Computed values

Crystal; Symmetry; System; expt.; Functional; Remark; Result
AuEr; Pm-3m; -; volume = 22.08 Å³/atom (diffraction); r²SCAN+D3; -; volume 21.7 Å³/atom
B2 cesium iodide; -; -; a = 4.57 Å (CsCl type, 298 K); B3LYP; -; lattice constant a 4.767 Å
Ba3Zr2S7; P42/mnm; -; band gap = 1.28 eV (single crystal, 295 K, photoluminescence peak); BEEF-vdW; -; computed band gap 0.94 eV
Bi2O2Se; I4/mmm; -; volume = 18.49 Å³/atom (diffraction); PBEsol; -; volume 18.2 Å³/atom
211 MAX phase AlCNb2; -; -; -; r²SCAN+D4; the same as without the splitting, since it is a metal in r²SCAN+D4; highest phonon at Γ with LO-TO splitting 638 cm⁻¹
B3NO10Pb3; Pnma; -; -; revPBE+D3; D3 may have made this false; computed band gap 3.11 eV
lithium iron phosphate; Pnma; -; -; rVV10; -; computed band gap 0.59 eV
CrNaO6Si2; C2/c; -; -; HSE06+D3; -; magnetic moment 0.30 μB/atom
tetragonal lanthanum oxychloride; P4/nmm; -; -; LAK; -; computed band gap 4.71 eV
rhombohedral silver tantalate; R3c; single point on the r2SCAN geometry; -; PBE0; -; computed least direct gap 4.29 eV
orthorhombic calcium chloride; Pnnm; structure relaxed with r2SCAN+rVV10; cohesive energy = 291.5 kcal/mol, or 4.214 eV per atom; diffusion Monte Carlo; -; cohesive energy 4.26 eV per atom
dicalcium cuprate; Immm; -; a = 3.259, b = 3.779, c = 12.239 Å (diffraction, on the paper's own axes); HSE06; -; "lattice constant a 3.256 Å; lattice constant b 3.771 Å; lattice constant c 12.208 Å"
Na2IrO3; C2/m; -; ordered moment = 0.22 μB (for Ir, at a low temperature, by neutron diffraction, on a single crystal); r²SCAN+rVV10; -; spin moment of Ir 0.45 μB
InNi2Ti; Fm-3m; -; a = 6.099 Å (Cu2MnAl type); RPBE; -; lattice constant a 6.184 Å
jeppeite (potassium hexatitanate); C2/m; -; band gap = 3.5 eV (powder); SCAN; -; computed band gap 3.30 eV
rhombohedral Bi2Te3; R-3m; -; a = 4.383, c = 30.487 Å (tellurobismuthite, hexagonal axes); PBE+D3; -; "lattice constant a 4.383 Å; lattice constant c 30.388 Å"